Q: What does PBE0@PBE give for trigonal SnSSe in No. 164?
A: The theoretical band gap is 2.1 eV.
Measurements on SnSSe (alloy, P-3m1) find a band gap of 1.59 eV (nanostructure, diffuse reflectance).

Q: What does PET-MAD-S 1.6 (machine-learned potential) give for an ultrathin sheet of GeSSe (constrained to the SnSSe lattice) (remark: without LO-TO splitting)?
A: The top optical phonon is 325 cm-1.

Task: estimate the PET-MAD-S 1.6 (machine-learned potential) result for zinc-blende silver bromide (remark: without LO-TO splitting).
Answer: top optical phonon 106 cm-1
As measured, AgBr (Fm-3m) has a highest zone-centre phonon of 85 cm⁻¹ (25 K, far-infrared reflection).

Q: What does r²SCAN+rVV10 give for 2H-WSSe in P63mc?
A: The volume is 19 Å³/atom.